Simulation summary

MoCr4N5 (No. 187)
functional: PET-OMat-S (machine-learned potential)
formation energy: -0.5 eV/atom

YLiOS (P3m1)
functional: MACE-MPA-0 (machine-learned potential)
formation energy: -2.3 eV/atom

Zn3Cs2N2Se (No. 191)
functional: MACE-MPA-0 (machine-learned potential)
formation energy: -0.1 eV/atom

Hf4CN3 (No. 221)
functional: GGA-PBEsol
formation energy: -1.8 eV/atom

GeSi4C4Sn (R3m)
functional: LDA
remark: doubtful: it includes the strain energy of another functional's geometry
formation energy: -0.1 eV/atom

Al3Ga2InN6 (No. 156)
functional: MACE-MPA-0 (machine-learned potential)
formation energy: -0.9 eV/atom

WZrSnSe6 (No. 156)
functional: GGA-PBE
remark: doubtful: it includes the strain energy of another functional's geometry
formation energy: -0.6 eV/atom

HgMgSe2 (No. 115)
functional: LDA
formation energy: -0.7 eV/atom

ThAu2 (P6/mmm)
functional: PET-OMat-S (machine-learned potential)
formation energy: -0.7 eV/atom

lithium niobite (No. 187)
functional: SevenNet-l3i5 (machine-learned potential)
formation energy: -1.8 eV/atom

RuBi2LaO6 (No. 146)
functional: GGA-PBEsol
remark: doubtful: it includes the strain energy of another functional's geometry
formation energy: -1.5 eV/atom

Zn4SeSTe2 (No. 10)
functional: GGA-PBEsol
formation energy: -0.3 eV/atom

Cd2Bi (P-6m2)
functional: MACE-MPA-0 (machine-learned potential)
formation energy: 0.1 eV/atom

HgCaF3 (No. 161)
functional: r²SCAN
formation energy: -2.8 eV/atom

Ca2TiSnO6 (P4/mmm)
functional: GGA-PBEsol
formation energy: -2.7 eV/atom

Nb2TaV3C6 (No. 174)
functional: optB88-vdW
remark: doubtful: it includes the strain energy of another functional's geometry
formation energy: -0.1 eV/atom

NiW2 (No. 225)
functional: PET-OMat-S (machine-learned potential)
formation energy: 0.8 eV/atom

NiAs-type MgSe (P63/mmc)
functional: GGA-PBE
formation energy: -1.2 eV/atom
observed: MgSe (Fm-3m): formation enthalpy = -293 kJ/mol (powder, tabulated experimental enthalpy)

WNbSe4 (No. 187)
functional: GGA-PBE
remark: doubtful: it includes the strain energy of another functional's geometry
formation energy: -0.7 eV/atom

V6FePt (Pm-3)
functional: SevenNet-l3i5 (machine-learned potential)
formation energy: -0.3 eV/atom

Zr2MoHfTe8, isolated sheet
functional: r²SCAN
remark: doubtful: it includes the strain energy of another functional's geometry
formation energy: -0.8 eV/atom

Co2NbWO8 (C2/m)
functional: PBE+U
formation energy: -2.1 eV/atom

CrPO2S2 (No. 65)
functional: GGA-PBE
formation energy: -0.8 eV/atom

PbCdSeTe (P3m1)
functional: PET-OMAD-S (machine-learned potential)
formation energy: -0.3 eV/atom